DFT results

Experimentally, CuInSe2 (I-42d) has an ionisation energy of 5.65 eV (single crystal, (011) face, photoelectron spectroscopy). At the GGA-PBE level, a (110)-oriented α-CuInSe2 surface (6.2 Å thick) shows an ionisation energy of 5.15 eV.
According to GGA-PBE, the (100) surface of BaAg2As2 (space group I4/mmm) (4.5 Å film) (remark: doubtful) has a mean density of states in a window of roughly ±0.2 eV centred on EF of 0.237 states/eV per atom.